Calculated properties

When h-BN (under uniaxial strain of +0.8% in the [11-20] direction) is calculated with SCAN, the electron effective mass is 0.53 mₑ.

We ran PBEsol on CdZrO3 (space group R3c) and found that its electron effective mass is 0.41 mₑ.

When GaScAl2O6 (space group R3) (-2.25% biaxial (0001) strain at constant perpendicular cell length) is calculated with PBEsol, the electron effective mass is 0.50 mₑ.

We ran PBE on SnSSe (space group Cc) (-1.6% uniaxial strain along [010]) and found that its electron effective mass is 0.31 mₑ.

When SnGe2S3 (space group P3m1) is calculated with PBE, the electron effective mass is 0.20 mₑ.

When BaB2ZrO6 (space group R-3) (-3% biaxial strain in the (0001) plane, other dimensions held) is calculated with PBEsol (remark: doubtful), the electron effective mass is 1.96 mₑ.

We ran revPBE on BaSrZr2O6 (space group Imm2) (-3% biaxial strain in the (010) plane, other dimensions held) and found that its electron effective mass is 0.69 mₑ.

When an isolated sheet of In2GaSb3Se9 is calculated with GLLB-SC (remark: doubtful), the electron effective mass is 0.35 mₑ.

We ran LDA on ordered Mg0.375Zn0.625O (space group Imm2) (+1.5% biaxial (010) strain at constant perpendicular cell length) and found that its electron effective mass is 0.22 mₑ.

We ran LDA on CdMg2ZnS3Se (space group Cm) (+2.4% biaxial (001) strain at constant perpendicular cell length) and found that its electron effective mass is 0.16 mₑ.

When rock-salt AgCl (space group Fm-3m) is calculated with GLLB-SC, the electron effective mass is 0.29 mₑ. When it is measured, the electron mass is 0.302 m_e.

When an isolated sheet of WSe2 is calculated with PBEsol (remark: doubtful), the electron effective mass is 0.58 mₑ.

We ran PBEsol on K2SnGeCl6 (space group Pm) and found that its electron effective mass is 1.33 mₑ.

When Mg2SnGeO6 (space group R3) ((0001) plane strained biaxially by -0.5%) is calculated with PBE, the electron effective mass is 0.31 mₑ.

When In6TeO12 (space group R-3) is calculated with PBEsol+U, the electron effective mass is 0.17 mₑ.

When Y2Bi2Se3Te3 (space group Cm) (-4.5% biaxial (100) strain at constant perpendicular cell length) is calculated with PBE+D3(BJ), the electron effective mass is 0.53 mₑ.

When Pb2LaTaO6 (space group C2/m) is calculated with PBE, the electron effective mass is 0.36 mₑ.

When ZnAl2SiO6 (space group P-3m1) is calculated with LDA, the electron effective mass is 0.45 mₑ.

When AgCd2CCl (space group P4/mmm) is calculated with LAK (remark: doubtful), the electron effective mass is 0.24 mₑ.

When ordered AlAs0.75Sb0.25 (space group R3m) is calculated with PBE, the electron effective mass is 0.33 mₑ.

We ran PBE on Pb2AlTaO6 (space group P4/mmm) (remark: doubtful) and found that its electron effective mass is 0.43 mₑ.

We ran LDA on TiSiO4 (space group P-3m1) (at 2 GPa) and found that its electron effective mass is 1.17 mₑ.

When thortveitite-type In2Si2O7 ((001) plane strained biaxially by +1%) is calculated with mBJ, the electron effective mass is 0.44 mₑ.

When ordered W0.25Mo0.75S2 (space group Pmm2) ((010) plane strained biaxially by -2.4%) is calculated with GFN1-xTB (tight binding) (remark: doubtful: it relaxed to a cell whose proportions differ from the given one's by over 8%), the electron effective mass is 1.61 mₑ.

We ran PBEsol on Al2B3N5 (space group R3m) (under uniaxial strain of -1.5% in the [0001] direction) and found that its electron effective mass is 0.43 mₑ.

We ran GLLB-SC on orthorhombic tridymite (SiO2) (space group C2221) (uniaxial [010] strain of +3%, laterally clamped) and found that its electron effective mass is 0.60 mₑ. In the lab, SiO2 (amorphous) shows an electron mass of 0.5 m_e (film, tunnelling effective mass, thermally grown thin oxide, Fowler-Nordheim tunnelling).

We ran LAK on a sheet of BiSb5Se9 (+0.8% uniaxial strain in its plane, at right angles to a shortest lattice vector) and found that its electron effective mass is 0.15 mₑ.

When WMoS2Se2 (space group Pm) (-4.5% biaxial (001) strain at constant perpendicular cell length) is calculated with LDA (remark: doubtful), the electron effective mass is 0.40 mₑ.

We ran PBEsol on chalcopyrite LiInTe2 and found that its electron effective mass is 0.19 mₑ.

We ran PBE on TiSiC2 (space group P3m1) and found that its electron effective mass is 0.88 mₑ.

When Ge2SbScTe5 (space group P3m1) (under uniaxial strain of +2% in the [1-100] direction) is calculated with PBEsol, the electron effective mass is 0.16 mₑ.

We ran PBE on ordered Hf0.5Zr0.5O2 (space group I41/a) (under uniaxial strain of +1% in the [001] direction) and found that its electron effective mass is 0.89 mₑ.